## rhombohedral AlGa2BP4 (R3m), -2.25% (11-20) biaxial strain
r²SCAN results
lowest zone-centre optic mode frequency (negative when imaginary): 71.02 cm^-1

## TaZr3Mo3Al (R3)
PBEsol results
calculated E_g: 0.00 eV

## vacancy-ordered double perovskite rubidium hexachlorostannate(IV)
vdW-DF-cx results
calculated E_g: 2.03 eV
observed: optical gap 4.42 eV (powder, diffuse reflectance)

## Mg5SSe4 (Immm), at 8 GPa
r²SCAN results
lowest zone-centre optic mode frequency (negative when imaginary): 102.8 cm^-1
average lattice thermal conductivity at 300 K: 13.81 W/(m·K)
mean phonon thermal conductivity κ_ph at 300 K, excluding phonon-isotope scattering: 14.29 W/(m·K)